Calculated properties

orthorhombic V<sub>2</sub>O<sub>5</sub> in Pmmn, #59 by revPBE+D3 => volume 13.0 Å³ per atom [measured: volume = 12.80 Å³/atom (292 K, diffraction)]